Simulation summary

- ilmenite-type MgGeO3 [R-3], -3% uniaxial strain along [0001], other dimensions held: DFT (PBEsol) (remark: without LO-TO splitting) highest-frequency Γ mode without LO–TO splitting 715 cm-1 [measured: unstrained MgGeO3 (R-3): highest zone-centre phonon = 722 cm⁻¹ (powder, Raman and infrared spectroscopy)]
- Sr2PtH4 [I4/mmm]: DFT (r2SCAN) (remark: without LO-TO splitting) highest-frequency Γ mode without LO–TO splitting 2063 cm-1
- ordered Hg0.125Zn0.875Se [P3m1]: DFT (r2SCAN) (remark: without LO-TO splitting) highest-frequency Γ mode without LO–TO splitting 244 cm-1
- HfSn2S4Se2 [P-3m1]: optB88-vdW (remark: without LO-TO splitting) highest-frequency Γ mode without LO–TO splitting 319 cm-1
- SnS2 [R-3m], +3% uniaxial strain along [1-100]: rVV10 (remark: without LO-TO splitting) highest-frequency Γ mode without LO–TO splitting 322 cm-1 [measured: unstrained SnS2 (P-3m1): highest zone-centre phonon = 339 cm⁻¹ (single crystal, room-temperature far-infrared reflectivity)]
- Cu2CdPbO2Te2 [Fmm2], at 2 GPa: DFT (r2SCAN) (remark: without LO-TO splitting) highest-frequency Γ mode without LO–TO splitting 487 cm-1
- Ti2Mo2C3 [C2/m], +0.75% biaxial strain in the (001) plane: DFT (r2SCAN) (remark: without LO-TO splitting) highest-frequency Γ mode without LO–TO splitting 722 cm-1
- SnC [Imm2], on the lattice of GeC: DFT (r2SCAN) (remark: without LO-TO splitting) highest-frequency Γ mode without LO–TO splitting 1361 cm-1
- Zn2PbO4 [Fd-3m]: MACE-MPA-0 (machine-learned potential) (remark: without LO-TO splitting) highest-frequency Γ mode without LO–TO splitting 549 cm-1
- CsY2TlS4 [P-6m2], on the lattice of CsY2TlSe4: DFT (PBEsol) (remark: without LO-TO splitting) highest-frequency Γ mode without LO–TO splitting 276 cm-1
- ordered Ba0.5Sr0.5MoO4 [Pm]: PET-OMAD-S (machine-learned potential) (remark: without LO-TO splitting) highest-frequency Γ mode without LO–TO splitting 901 cm-1 [measured: Ba0.5Sr0.5MoO4 (alloy, I41/a): highest zone-centre phonon = 892 cm⁻¹ (FT-Raman)]
- AgSnSb [F-43m], +2.25% uniaxial strain along [001]: DFT (r2SCAN) (remark: without LO-TO splitting) highest-frequency Γ mode without LO–TO splitting 105 cm-1